Computed values

CsLu7Se11 (Cmce) (on the r2SCAN+rVV10 structure) was studied in G0W0 from r2SCAN, plus r2SCAN's shift by spin-orbit coupling, where its calculated E_gap equals 2.7 eV. barium sulphate (BaSO₄) (Pnma, no. 62) was studied in DFT (LDA), where its K0 equals 68 GPa. Experiment gives it a bulk modulus of 58.2 GPa (barite, single crystal, 298 K, adiabatic). Within PBE0, delafossite silver indium oxide (R-3m, no. 166) is found to have a mean atomic volume of 15 A^3/atom. Measurements on it find a volume of 14.63 Å³/atom (diffraction). molybdenum(V) fluoride (MoF₅) (C2/m, no. 12) was studied in PBE+D3 (remark: D3 may have made this false), where its formation energy from the elements equals -2.4 eV per atom. In the lab, MoF5 (C2/m) shows a formation enthalpy of -1387.4 kJ/mol, or -2.3966 eV/atom (monoclinic, 298 K).